First-principles data

With HSE, we obtain for MgNiO6Ti2 (space group R3) (+2% biaxial strain in the (0001) plane) a maximum local spin moment of 1.712 μB.
Calculations on ordered InAs0.5Sb0.5 (space group R-3m) (+1% biaxial strain in the (10-10) plane) with GGA-PBE yield a density of electronic states g(E) within roughly 0.2 eV on either side of the Fermi level of 0.546 states/eV per atom, an elastic strain energy of 1.253 meV atom⁻¹ and a mean in-plane stress (negative in compression) of 0.733 GPa.
Calculations on C40 chromium disilicide (-2.25% biaxial strain in the (0001) plane, other dimensions held) with GGA-PBEsol yield an elastic strain energy of 20.42 meV atom⁻¹ and a mean in-plane stress (negative in compression) of -13.26 GPa.
With GGA-PBE, we obtain for In2NP (space group R3m) (+1% biaxial strain in the (0001) plane) a strain perpendicular to the (0001) plane of -0.557 %.
Calculations on TiPtSi (space group F-43m) with PET-OMat-S (machine-learned potential) yield a mean atomic volume of 17.1 Å3/atom.
With PET-OMat-S (machine-learned potential), we obtain for ordered Cd0.5Zn0.5S (space group P-4m2) (+1% uniaxial strain along [110]) a mean atomic volume of 23.1 Å3/atom.
Calculations on wurtzite gallium monophosphide with GGA-PBE (remark: doubtful: it includes the strain energy of another functional's geometry) yield a total energy per atom referenced to the zinc-blende (B3) structure of 10.80 meV atom⁻¹.
With SevenNet-0 (machine-learned potential), we obtain for As2CoEuMn (space group I-4m2) (-1.2% uniaxial strain along [110]) an elastic strain energy of 0.534 meV atom⁻¹ and a σ (uniaxial, tension positive) of -0.805 GPa.
With r²SCAN, we obtain for a sheet of InGaS2 (-3% biaxial strain in its plane) an elastic strain energy of 18.57 meV atom⁻¹ and a mean in-plane 2D stress (positive = tensile) of -3.401 N/m.
With PBE+D3(BJ), we obtain for ordered GaTe0.25Se0.75 (space group P3m1) (+1.6% biaxial strain in the (0001) plane) an elastic strain energy of 4.048 meV atom⁻¹ and a mean in-plane stress (negative in compression) of 1.517 GPa.
With GGA-PBE, we obtain for CeLaNiO4 (space group I4mm) (-1.5% biaxial strain in the (001) plane) (remark: doubtful) a strain perpendicular to the (001) plane of 1.132 %.
Calculations on Al4CuIr2Ni (space group Cmmm) (+2.4% uniaxial strain along [010]) with GGA-PBEsol yield a lattice parameter along the a axis of 5.862 angstrom, a lattice constant b of 12.09 angstrom, a lattice parameter c of 2.932 angstrom, a crystallographic density D_x of 9.828 g cm⁻³, an average nearest-neighbor distance of 2.539 angstrom and a shortest Al nearest-neighbour distance of 2.514 angstrom.
With PBE+D3(BJ), we obtain for ZrS2 (space group P-3m1) a mean atomic volume of 21.8 Å3/atom.
Calculations on Cd4Mg3SeTe6 (space group Cm) with HSE06@PBE yield a computed energy band gap of 1.99 eV.
Calculations on ordered Na3.5Li0.5B2O5 (space group P1) (+2% biaxial strain in the (001) plane, other dimensions held) with HSE06@PBE yield a computed smallest valence-to-conduction band gap at the same k-point of 5.255 eV.
With CHGNet 0.3.0 (machine-learned potential), we obtain for orthorhombic NiSiTi (+2% biaxial strain in the (001) plane) a mean atomic volume of 13.4 Å3/atom. As measured, unstrained NiSiTi (Pnma) has a volume of 13.19 Å³/atom (diffraction).
With LAK, we obtain for CoGeW (space group P3112) a ΔH_f of 0.43 eV atom⁻¹.
With LDA, we obtain for Pt3HgO6 (space group Cmmm) (remark: doubtful: it includes the strain energy of another functional's geometry) a ΔH_f of -0.84 eV atom⁻¹.
With GGA-PBE, we obtain for Pt5CdAs (space group P4/mmm) (on the lattice of Pt5InAs) an average nearest-neighbor distance of 2.637 angstrom and an average nearest-neighbor distance at the 12-coordinate Cd site of 2.876 angstrom.
With r²SCAN, we obtain for AuInO2 (space group R-3m) (-3% uniaxial strain along [11-20], other dimensions held) an average nearest-neighbor distance of 2.071 angstrom, a shortest In nearest-neighbour distance of 2.158 angstrom and a longest In bond length in the first coordination shell of 2.179 angstrom.
With r2SCAN+D3(BJ), we obtain for AlB7N8 (space group Fmm2) (remark: doubtful) an average electron effective mass of 0.96 m₀.
Calculations on Al2As2GaSb (space group I-4m2) (at 4 GPa) with GGA-PBE (remark: doubtful) yield an average ε_∞ of 11.75 and a static refractive index n(0) averaged over directions of 3.428.
With LDA, we obtain for LiIn (space group Pm-3m) a mean atomic volume of 17.6 Å3/atom. Experiment gives LiIn (Fd-3m) a volume of 19.53 Å³/atom (diffraction).
Calculations on ordered Ga0.5Al0.5N (space group R3m) with GGA-PBEsol yield a lattice parameter along the a axis of 3.139 angstrom, a lattice parameter c of 15.38 angstrom, a crystallographic density D_x of 4.736 g cm⁻³, an average nearest-neighbor distance of 1.905 angstrom and a minimum pair distance r_min around Ga sites of 1.936 angstrom.
Calculations on nickelous oxide (space group P42/mmc) (-2% uniaxial strain along [100]) with rigid-ion Morse (force field) yield a min. optical phonon freq. at Γ (imag. as negative) of 90.42 cm-1.
With GGA-PBE, we obtain for copper a mean atomic volume of 11.9 Å3/atom. When it is measured, the volume is 11.49 Å³/atom (180 K, diffraction).
Calculations on VWS4 (space group P21/c) (at 5 GPa) with r²SCAN yield a mean atomic volume of 16.7 Å3/atom.
With GGA-PBEsol, we obtain for GeTi2O6 (space group C2) (remark: doubtful) a directional harmonic mean hole mass ⟨1/m_h*⟩⁻¹ of 2.513 m₀.
Calculations on AgSn (space group Pm-3m) with r²SCAN (remark: doubtful) yield an average electron speed at the Fermi level of 12.81 10⁵ m/s.
Calculations on In2PAs (space group P3m1) with GGA-PBE (remark: doubtful) yield an arithmetic mean of the Voigt and Reuss shear moduli of 25.66 GPa, a Young's modulus (Voigt–Reuss–Hill average) of 66.34 GPa, an elastic stiffness coefficient c11 of 89.10 GPa, an elastic stiffness coefficient c12 of 41.51 GPa, an elastic stiffness coefficient c13 of 27.62 GPa and an elastic stiffness coefficient c33 of 108.0 GPa.
With GGA-PBEsol, we obtain for AsLu2O8P (space group I-4m2) (-1.6% biaxial strain in the (100) plane) a computed energy band gap of 4.40 eV.
With GGA-PBEsol, we obtain for SiGe3O8 (space group Immm) (at 3 GPa) an average electron effective mass of 0.29 m₀.